Simulation summary

Within HISS, barium replacing strontium (Ba_Sr) in SrYGa4 (space group I-4m2, no. 119) (1 in every 5 substituted) is found to have a DOS within ~0.4 eV of EF of 0.430 states/eV per atom. Within HSE06 hybrid DFT, a sheet of NpO2F2 (space group R-3m) (1 layer) is found to have an electron affinity χ of 6.1 eV. Within r2SCAN+rVV10, a sheet of Pb2CdO2Cl2 (space group C2/m) (1 layer) is found to have a cleavage energy of 0.4 J m-2. Within HISS, the (001) facet of IrCo (space group I4_1/amd, no. 141) (9.3 Å thick) (remark: doubtful) is found to have a work function Φ of 5.1 eV. Within DFT (PBEsol), the (11-20) facet of LaRuCo2 (space group R3m, no. 160) (4.1 Å thick) is found to have a work function Φ of 3.9 eV. Within DFT (PBEsol), Ge substituting for Al in Pt2PdAl (space group Fmmm) (1 in 8) is found to have a DOS within ~0.4 eV of EF of 0.531 states/eV per atom. The (100) facet of SrAgTaS4 (space group P2_1/m, no. 11) (11.8 Å thick) was studied in r2SCAN meta-GGA, where its mean distance to the closest neighbouring atom equals 2.411 Å, its geometric slab thickness excluding atomic radii equals 12.02 Å and its minimum interatomic distance equals 2.183 Å. The (101) surface of Fe5Co3Pd2 (space group P4/mmm) (10.8 Å film) was studied in DFT (PBEsol), where its mean distance to the closest neighbouring atom equals 2.420 Å, its geometric slab thickness excluding atomic radii equals 10.44 Å and its minimum interatomic distance equals 2.320 Å. Within DD-r2SCANH, magnesium replacing thallium (Mg_Tl) in ScTlIn2Cl6 (space group R3, no. 146) (1 in every 4 substituted) is found to have a computed HOMO-LUMO gap of 2.605 eV, a net μ_spin per cell of 1 μB and a largest single-site spin moment (m_max) of 0.228 μB. Calcium replacing gold (Ca_Au) in auricupride (AuCu3) (1 in every 8 substituted) was studied in PET-OMAD-S (machine-learned potential), where its substitutional energy equals 0.9 eV. Sc3SnO (space group Pm-3m, no. 221) was studied in OFR2, where its DOS within ~0.4 eV of EF equals 0.968 states/eV per atom. Within r2SCAN meta-GGA, Te substituting for As (next to 3 B and 1 In) in InB5P3As3 (space group Cm) (1 in 9) is found to have a unit-cell edge length a of 11.14 Å, a unit cell dimension b of 3.309 Å, a c-axis length of 10.74 Å, an avg. dopant–NN distance (4 neighbors) of 2.694 Å and a change in cell volume per atom of 4.774 %. Within r2SCAN meta-GGA, a (001)-oriented film of MgAs2 (~8 Å thick, outermost As replaced by P) is found to have an electron affinity χ of 3.4 eV. The (010) facet of Li2Ba2ZrS5 (space group C2/m, no. 12) (4.0 Å thick) was studied in r2SCAN meta-GGA, where its E_vac − E_VBM equals 5.5 eV. Silver replacing silicon (Ag_Si) in ilmenite-type magnesium metasilicate (1 in every 8 substituted) was studied in PBEsol+D3, where its computed widest gap in the density of states around EF equals 3.912 eV and its computed HOMO-LUMO gap equals 0.000 eV. When undoped MgSiO3 (enstatite, Pbca) is measured, the band gap is 8.8 eV (300 K, normal-incidence specular reflectance). InSb2O4Br (space group P4/mmm) was studied in HSE12, where its optical absorption threshold at 10 per micron equals 3.850 eV, its reflectance (589 nm) equals 17.46 %, its optical constant n at 589 nm equals 2.435, its k (589 nm) equals 0.000, its optical constant n at 193 nm equals 3.011 and its k (193 nm) equals 1.886. Within SevenNet-0 (machine-learned potential), double perovskite Sr2IrCuO6 (remark: not the ground state; doubtful: it relaxed to a cell whose proportions differ from the given one's by over 8%) is found to have a bulk modulus B0 of 103 GPa. Within MACE-MPA-0 (machine-learned potential), Ca2MgCoRh (space group C2/c) (remark: doubtful: the cell and its end members may not have kept one structure) is found to have an energy relative to the composition-weighted average of Ca2MgRh2 and Ca2MgCo2 in their Immm forms of 5.333 meV/atom. Copper replacing magnesium (Cu_Mg) in ordered Mg0.25Zn0.75S0.25Se0.75 (space group Cm, no. 8) (1 in every 4 substituted) was studied in DFT (PBEsol) (remark: doubtful), where its net μ_spin per cell equals 0.473 μB and its largest single-site spin moment (m_max) equals 0.147 μB. Within r2SCAN+rVV10, Li substituting for Ni in NiCuSn2 (space group Pmma) (1 in 8) is found to have a substitutional energy of 0.2 eV. Within CAM-B3LYP, WZ indium phosphide is found to have a computed widest gap in the density of states around EF of 3.737 eV and a computed HOMO-LUMO gap of 3.737 eV. In the lab, InP (P63mc) shows a band gap of 1.42 eV (nanostructure, 300 K, photoluminescence). Within r2SCAN meta-GGA, neutral gallium on the rhodium site (Ga_Rh) (4-fold site) in Y2Rh3GaGe4 (space group P-4m2, no. 115) (cell size N_atoms = 30) is found to have a DOS within ~0.4 eV of EF of 0.385 states/eV per atom. The (100) facet of Ag3Al (space group C2/m, no. 12) (8.0 Å thick) was studied in DFT-LDA (remark: doubtful: the cells may differ in a second way, such as a distortion that only some of them made, so their differences needn't come from the stated change), where its DOS within ~0.2 eV of EF equals 0.341 states/eV per atom. Within DFT (PBEsol), lanthanum replacing cerium (La_Ce) in CeFe2P2 (space group I4/mmm, no. 139) (1 in every 5 substituted) is found to have a DOS within ~0.4 eV of EF of 1.304 states/eV per atom.